HfNbTe4, isolated sheet
functional: GGA-PBEsol
density of states within about 0.2 eV of the Fermi level: 0.552 states/eV per atom

CoNi3 (Cmmm)
functional: vdW-DF-cx
density of states within about 0.2 eV of the Fermi level: 1.381 states/eV per atom
mean Fermi velocity: 2.428 10⁵ m/s
spin polarisation near the Fermi level: -77.48 %
largest spin moment on one atom: 1.643 μB
expt.: CoNi3 (alloy, Fm-3m): ordered moment = 1.9 μB (for Co, neutron diffuse scattering)

ordered Zr0.5Ti0.5GeSi (F222)
functional: WC
density of states within about 0.2 eV of the Fermi level: 0.361 states/eV per atom

ReNi2Zn (Pmmm)
functional: GGA-PBE
density of states within about 0.2 eV of the Fermi level: 0.809 states/eV per atom
mean Fermi velocity: 2.607 10⁵ m/s
shear modulus (Hill average): 75.52 GPa
Young's modulus (Hill average): 201.0 GPa
Poisson's ratio (Hill average): 0.331
longitudinal speed of sound in a polycrystal: 4.960 km/s

Si5Ge2Sn3 (R3m), -4.5% biaxial strain in the (0001) plane
functional: GGA-PBEsol
density of states within about 0.2 eV of the Fermi level: 0.302 states/eV per atom
mean in-plane stress, positive in tension: -4.204 GPa

ordered Ta0.5Nb0.5N (Imm2)
functional: TPSS
remark: doubtful
density of states within about 0.2 eV of the Fermi level: 0.055 states/eV per atom

Pt2RuIrSi4 (Pm), 12 GPa
functional: LAK
density of states within about 0.2 eV of the Fermi level: 0.143 states/eV per atom
spin polarisation near the Fermi level: 16.90 %
largest spin moment on one atom: 0.288 μB

Ag3Cu3Bi2 (Pmm2)
functional: GGA-PBE
density of states within about 0.2 eV of the Fermi level: 0.400 states/eV per atom

Pb2OS (R-3m)
functional: r²SCAN+rVV10
density of states within about 0.2 eV of the Fermi level: 0.012 states/eV per atom

CuZn (R-3m), +2.25% equibiaxial strain in (0001), other strain components zero
functional: PW91
density of states within about 0.2 eV of the Fermi level: 0.275 states/eV per atom

Ni2AuSb (Fm-3m)
functional: PW91
density of states within about 0.2 eV of the Fermi level: 0.594 states/eV per atom
mean Fermi velocity: 5.386 10⁵ m/s

CTe3Se (Cm), constrained to the CTe3S lattice
functional: rev-vdW-DF2
density of states within about 0.2 eV of the Fermi level: 0.287 states/eV per atom

ordered Sn0.5Ge0.5 (Cm), -1% (001) biaxial strain
functional: r²SCAN
density of states within about 0.2 eV of the Fermi level: 0.389 states/eV per atom

Pt4GePb (P-6m2)
functional: GGA-PBEsol
density of states within about 0.2 eV of the Fermi level: 0.585 states/eV per atom

HfNbO4 (P-4m2)
functional: GGA-PBE
density of states within about 0.2 eV of the Fermi level: 0.644 states/eV per atom

Al2B2N3Sb (Pmm2)
functional: r²SCAN+rVV10
density of states within about 0.2 eV of the Fermi level: 0.105 states/eV per atom

MgSnAs2 (R3m)
functional: revPBE
remark: doubtful
density of states within about 0.2 eV of the Fermi level: 0.054 states/eV per atom

VNbO4 (Cmmm), uniaxial strain ∥ [100]: -4.5%, transverse dimensions constant
functional: GGA-PBEsol
density of states within about 0.2 eV of the Fermi level: 0.658 states/eV per atom
spin polarisation near the Fermi level: 84.25 %
largest spin moment on one atom: 1.471 μB
energy relative to the unstrained cell: 40.15 meV/atom
uniaxial stress, positive in tension: -26.12 GPa

Ti2SiTe6 (C2/m)
functional: rev-vdW-DF2
density of states within about 0.2 eV of the Fermi level: 0.421 states/eV per atom

Nb2Ti2CN3 (Cmmm), uniaxial [001] strain of -1.5%
functional: GGA-PBEsol
density of states within about 0.2 eV of the Fermi level: 0.394 states/eV per atom
energy relative to the unstrained cell: 2.885 meV/atom
uniaxial stress, positive in tension: -5.755 GPa

Hf3Nb3C4 (P3m1), 4 GPa
functional: SCAN
density of states within about 0.2 eV of the Fermi level: 0.561 states/eV per atom

CeCu3GaAl (P2/m), +1.2% (010) biaxial strain
functional: DFT-LDA
remark: doubtful
density of states within about 0.2 eV of the Fermi level: 1.060 states/eV per atom

ZnGeAs2 (R3m)
functional: rSCAN
density of states within about 0.2 eV of the Fermi level: 0.128 states/eV per atom

InGaSe2Te (R3m)
functional: GGA-PBEsol
density of states within about 0.2 eV of the Fermi level: 0.243 states/eV per atom

Ca2BiNbO6 (P4/mmm), on the lattice of Sr2BiNbO6
functional: GGA-PBE
density of states within about 0.2 eV of the Fermi level: 0.138 states/eV per atom

TaVS8 (P422)
functional: GGA-PBE
density of states within about 0.2 eV of the Fermi level: 0.320 states/eV per atom

MgB (P63/mmc)
functional: r²SCAN+rVV10
density of states within about 0.2 eV of the Fermi level: 0.221 states/eV per atom
mean Fermi velocity: 11.21 10⁵ m/s

HgBa2CuO4 (P4/mmm), +1% uniaxial strain along [100]
functional: GGA-PBEsol
density of states within about 0.2 eV of the Fermi level: 0.089 states/eV per atom
energy relative to the unstrained cell: 0.563 meV/atom

HfZrSn2Te8, sheet
functional: DFT-LDA
density of states within about 0.2 eV of the Fermi level: 0.370 states/eV per atom

HfMoPt8 (P-1), uniaxial [001] strain of -2.4%
functional: GGA-PBEsol
density of states within about 0.2 eV of the Fermi level: 1.010 states/eV per atom
energy relative to the unstrained cell: 8.646 meV/atom
uniaxial stress, positive in tension: -7.673 GPa

HfNb2CN2 (P-3m1)
functional: GGA-PBE
density of states within about 0.2 eV of the Fermi level: 0.361 states/eV per atom

NiAl2 (P-3m1), +1% biaxial strain in the (0001) plane
functional: r²SCAN
density of states within about 0.2 eV of the Fermi level: 0.397 states/eV per atom
energy relative to the unstrained cell: 2.281 meV/atom
mean in-plane stress, positive in tension: 2.742 GPa